Pd2InF8 (C2/m) (+1% uniaxial strain along [010]) was studied in DFT (PBEsol), where its volume equals 14 Å^3/atom.
Within HSE06 hybrid DFT, NbW4Mo (C2/m, no. 12) is found to have a volume of 16 Å^3/atom.
Within r2SCAN+D3(BJ), RbK2P (Fm-3m, no. 225) is found to have a volume of 31 Å^3/atom.
Within DFT-LDA, Mg2Zn3Se4Te (R3m, no. 160) is found to have a volume of 25 Å^3/atom.
ZnCdSSe (Pmc21) was studied in PET-OMAD-S (machine-learned potential), where its volume equals 23 Å^3/atom.
Zr2InN (P6_3/mmc, no. 194) (under biaxial strain of +0.75% in the (0001) plane) was studied in r2SCAN meta-GGA, where its volume equals 18 Å^3/atom.
Within PET-MAD-S 1.6 (machine-learned potential), KHF (C2/m) is found to have a volume of 18 Å^3/atom.
Within r2SCAN+rVV10, Sn2GeSSe5 (P3m1, no. 156) is found to have a volume of 25 Å^3/atom.
Within PET-MAD-S 1.6 (machine-learned potential), Si3As4 (Fd-3m, no. 227) is found to have a volume of 20 Å^3/atom.
CsKC8N6 (Cm) was studied in PET-MAD-S 1.6 (machine-learned potential), where its volume equals 20 Å^3/atom.
L10 VIr (under biaxial strain of +0.5% in the (100) plane) was studied in MACE-MPA-0 (machine-learned potential), where its volume equals 14 Å^3/atom. As measured, unstrained VIr (P4/mmm) has a volume of 13.79 Å³/atom (diffraction).
Within MS-PBEl, Ta2GaC MAX phase (P6_3/mmc, no. 194) (under biaxial strain of +1.2% in the (0001) plane) is found to have a volume of 14 Å^3/atom.